First-principles data

Crystal & Space group & Theory & Result & experimental value \\
\hline
Rb3Br2Cl & I4/mmm & HSE06 hybrid DFT & calculated minimum vertical gap between the valence and conduction bands 5.64 eV & - \\
orthorhombic Cs₂CdSe₂ & Ibam, No. 72 & HSE06 hybrid DFT & calculated minimum vertical gap between the valence and conduction bands 2.86 eV; calculated band gap in the presence of spin-orbit coupling 2.75 eV; density ρ 4.52 g/cm³; energy above the lowest-energy combination of other phases -44 meV atom⁻¹ & - \\
orthorhombic SrZnO₂ (strontium zinc oxide) & Pnma, No. 62 & HSE06 hybrid DFT & calculated minimum vertical gap between the valence and conduction bands 3.85 eV; calculated band gap in the presence of spin-orbit coupling 3.84 eV & SrZnO2 (Pnma): band gap = 3.95 eV (nanostructure, optical absorption edge) \\
tetragonal ordered BeTe₀.₅Se₀.₅ & I4̄2d, No. 122 & HSE06 hybrid DFT & calculated minimum vertical gap between the valence and conduction bands 2.93 eV & - \\